Simulation summary

## Y6Au2Se in P2_1/c, gold-197 Mössbauer spectra
r2SCAN results
quadrupole splitting (Au): 2.52 mm/s
field gradient Vzz (Au): 21.0 ×10²¹ V/m²
field gradient's asymmetry (Au): 0.93

## Mn2Pt3Zn in P4/mmm
r2SCAN + spin-orbit coupling results
orbital moments (spins along c, Mn): 0.029 μB
orbital moments (spins along a, Mn): 0.022 μB

## Ga2Te2Se in Cc
r2SCAN+rVV10 and r2SCAN results
electron polaron mass: 0.18 m_e

## VNi in Pmma
r2SCAN + spin-orbit coupling results
magnetic anisotropy constant: 0.067 MJ/m³
magnetic anisotropy energy: 0.0099 meV per magnetic atom

## antiperovskite Fe3NiN
PBEsol results
phonon-limited resistivity at 300 K: 100.0 μΩ cm
measured: Fe3NiN (Pm-3m): resistivity 101 μΩ cm (film, 50 nm, 300 K, van der Pauw)

## Sc2(HPO3)3 in P6_3/m, 300 K
r2SCAN results
median lifetime (heat carriers along the worst direction): 8.4 ps

## BaTe2 in C2/m
r2SCAN+rVV10 shifted to the HSE06 gap results
direct absorption at 589 nm: 14 per μm

## zinc-blende InAs in F-43m, bismuth substitutional on indium
DD-RSH-CAM results
remark: further charges may be stable
transition level above valence band (+2/+1): 0.17 eV
transition level below conduction band (+2/+1): 0.30 eV